Hf2MoRu (space group P4/mmm) was studied in HSEsol, where its calculated band gap equals 0.00 eV.
Within r²SCAN+rVV10, the (11-20) surface of Br6CsMnY (space group P312) (14.0 Å film) is found to have a calculated band gap of 3.34 eV.
A slab cut parallel to the (100) plane of AlGa2Ta (about 11 Å thick ({110} on the underlying tetragonal axes)) was studied in HISS, where its calculated band gap equals 0.00 eV.
Within HSE12s, a (100) film of FePt2Ni8 (about 12 Å thick (on the ordered crystal's own axes)) is found to have a calculated band gap of 0.00 eV.
Within HSE06 hybrid DFT, the (101) surface of Fe2Hf3In (space group P4/mmm) (11.7 Å film) is found to have a calculated band gap of 0.00 eV.
Within r²SCAN+D3(BJ), a two-dimensional (2D) nanosheet of Hf2S4Te2V (space group C2/m) (1 layer) is found to have a calculated band gap of 0.00 eV.
Within r2SCAN meta-GGA, the (101) surface of CuNi5 (space group P4/mmm) (4.8 Å film) is found to have a calculated band gap of 0.00 eV.
Within HSE06 hybrid DFT, the (100) surface of CoGdSi3 (space group I4mm) (4.0 Å film) is found to have a calculated band gap of 0.00 eV.
The (101) surface of AuPd4Sc5 (space group P4/mmm) (12.8 Å film) was studied in HSE12, where its calculated band gap equals 0.00 eV.
Within r²SCAN+rVV10, AsO6PbV (space group P312) is found to have a calculated band gap of 0.50 eV.
The (100) surface of CaCu4Mg2 (space group I4/mmm) (6.6 Å film) was studied in HSE06 hybrid DFT, where its calculated band gap equals 0.00 eV.
Within HSE06 hybrid DFT, the (010) surface of Cl3HgTl (space group Pnma) (6.4 Å film) is found to have a calculated band gap of 4.20 eV. Experimentally, bulk Cl3HgTl (Pnma) has a band gap of 2.74 eV (single crystal, 292 K, optical absorption edge).
The (001) surface of BiO6Pb2Ru (space group P21/c) (16.6 Å film) was studied in HSE06 hybrid DFT (remark: not the ground state), where its calculated band gap equals 1.45 eV.
Within HISS, the (311) surface of alpha-calcium fluoride (11.5 Å film) is found to have a calculated band gap of 8.52 eV. When bulk CaF2 (Fm-3m) is measured, the band gap is 12.1 eV (bulk).
Within HISS, YPt3As (space group I4mm) is found to have a calculated band gap of 0.00 eV.
Within HSE06 hybrid DFT, the (11-20) surface of PdRh (space group P3m1) (9.5 Å film) is found to have a calculated band gap of 0.00 eV.